Computed values

rev-vdW-DF2 run on AlB2N3 (Fmm2) finished: lattice constant a = 2.679 Å, lattice constant b = 6.761 Å, lattice constant c = 14.34 Å, density = 2.317 g/cm³, mean distance to the nearest neighbour = 1.497 Å, shortest distance from B to its first shell of neighbours = 1.430 Å
DFT (PBEsol) run on Sb2O3 (Pccn) finished: longest distance from Sb to its first shell of neighbours = 2.064 Å
PBE+D3(BJ) run on Al4AsP2Sb (Pm) finished: volume = 23 Å³ per atom
DFT (PBE) run on terbium bismuth oxide Tb2BiO2 (I4/mmm), -3% biaxial strain in the (100) plane finished: density of states within about 0.2 eV of the Fermi level = 1.749 states/eV per atom, spin polarisation near the Fermi level = -92.52 %, largest spin moment on one atom = 5.770 μB, mean in-plane stress, positive in tension = -2.926 GPa
DFT (PBEsol) run on CsCl-type LiAg (Pm-3m) (remark: doubtful) finished: mean Fermi velocity = 8.723 10⁵ m/s
DFT (PBE) run on wurtzite CuI (P63mc), -0.8% uniaxial strain along [0001] (remark: without LO-TO splitting) finished: top optical phonon = 139 cm⁻¹ [measured: unstrained CuI (zinc blende (gamma), F-43m): highest zone-centre phonon = 133.3 cm⁻¹ (single crystal, 10 K, first-order Raman scattering)]
rev-vdW-DF2 run on WHfS3Se (P3m1) finished: volume = 21 Å³ per atom
DFT (PBEsol) run on barium zirconium titanium oxide Ba3ZrTi2O9 (P4/mmm), +4.5% shear strain between [100] and [001] finished: mean distance to the nearest neighbour = 2.144 Å, shortest distance from Ti to its first shell of neighbours = 1.935 Å, longest distance from Ti to its first shell of neighbours = 2.031 Å
EAM (force field) run on L12 AuNi3 finished: shear modulus (Hill average) = 49.67 GPa, Young's modulus (Hill average) = 133.8 GPa, elastic constant C11 = 182.9 GPa, elastic constant C12 = 127.2 GPa, elastic constant C44 = 73.12 GPa, Poisson's ratio (Hill average) = 0.347
DFT (PBE) run on cubic Li3Sb, +2.4% biaxial strain in the (111) plane finished: lattice constant a = 6.655 Å, density = 3.214 g/cm³, mean distance to the nearest neighbour = 2.833 Å, shortest distance from Li to its first shell of neighbours = 2.829 Å, longest distance from Li to its first shell of neighbours = 2.899 Å, strain normal to the (111) plane = -0.028 % [measured: unstrained Li3Sb (β, Fm-3m): density = 3.34 g/cm³ (X-ray density); unstrained Li3Sb (β, cubic, Fm-3m): a = 6.559 Å]
GW (G0W0 from PBE) run on 1T-HfSe2 (P-3m1) finished: computed smallest direct gap = 2.092 eV [measured: smallest direct gap = 2.02 eV (1T, reflectivity)]
DFT (PBE) run on rubidium sodium selenide Rb5NaSe3 (P-62m) finished: mean electron mass = 0.27 electron masses
PET-OMat-S (machine-learned potential) run on intermetallic NiZnSn2 (P-3m1) finished: bulk modulus = 74 GPa
DFT (PBEsol) run on barium zirconium titanium oxide Ba2ZrTiO6 (P4/mmm) (remark: doubtful) finished: mean electron mass = 0.67 electron masses
DFT (PBEsol) run on scandium indium aluminum nitride ScInAlN3 (P-3m1), P-3m1 order with 17% unlike pairs finished: computed band gap = 0.7 eV
PBE+U run on Ba6IrMn5O18 (P3m1) finished: lattice constant a = 5.754 Å, lattice constant c = 14.15 Å